DFT results

crystal & space group & system & method & remark & result & measured \\
\hline
TiRhAs & F-43m & - & PET-OMat-S (machine-learned potential) & - & mean atomic volume 17.1 Å3/atom & TiRhAs (Pnma): volume = 14.88 Å³/atom (diffraction) \\
Y3Al2InN6 & C2/m & on the lattice of Y3Sc2InN6 & PBEsol & without LO-TO splitting & highest Γ-point phonon frequency 637 1/cm & - \\